Computed values

| Formula | Symmetry | Case | lab value | Functional | Remark | Result |
|---|---|---|---|---|---|---|
| hcp Ni | - | - | Ni (Fm-3m): ordered moment = 0.62 μB (for Ni, neutron scattering) | r²SCAN+rVV10 | - | spin polarisation near the Fermi level -81.70 %; largest spin moment on one atom 0.744 μB |
| GeBiSb3Te7 | P3m1 | - | - | PBE0@PBE | doubtful: the step to a band edge, which was taken from another method's bands, may not hold here | calculated smallest direct gap 0.771 eV |
| iron nickel hafnium oxide (FeNiHf2O6) | R3 | +1.5% (0001) biaxial strain | - | GGA-PBEsol | - | strain normal to the (0001) plane -1.206 % |
| In4Ga2P3As3 | Cm | - | - | GGA-PBEsol | - | calculated band gap 0.18 eV |
| HfZrSn2Se8 | - | sheet, +1.2% uniaxial strain along a shortest lattice vector | - | LDA | - | calculated band gap 0.00 eV |
| ordered InP0.375As0.625 | Pm | ordered Pm structure with 33% unlike-atom pairs | - | r²SCAN | - | energy of formation -0.38 eV per atom |
| AlB3N4 | P-6m2 | - | - | GW (G0W0 from PBE) | - | calculated band gap 5.21 eV |
| ordered Cd0.5Hg0.5Br2 | - | isolated sheet, in-plane uniaxial ε = +3.2%, ⊥ shortest lattice translation | - | GGA-PBE | doubtful | hole mass (harmonic mean over directions) 1.018 m_e |
| ordered Ta0.25Nb0.75Co2 | P-4m2 | -3% (001) biaxial strain | - | GGA-PBE | - | density of states within about 0.4 eV of the Fermi level 1.382 states/eV per atom; energy relative to the unstrained cell 27.87 meV/atom; mean in-plane stress, positive in tension -12.69 GPa |
| tin lead silicide (Sn2Pb3Si3) | R3m | +2% (0001) biaxial strain | - | GGA-PBE | - | lattice constant a 4.573 Å; lattice constant c 44.23 Å; density 5.865 g/cm³; mean distance to the nearest neighbour 2.732 Å; shortest distance from Pb to its first shell of neighbours 2.715 Å; longest distance from Pb to its first shell of neighbours 2.970 Å |
| ordered CdS0.5Te0.5 | P3m1 | +3% (0001) biaxial strain | - | PET-OMat-S (machine-learned potential) | without LO-TO splitting | top optical phonon 236 cm⁻¹ |
| Al3NPAs | Imm2 | - | - | SCAN | - | mean electron mass 0.20 electron masses |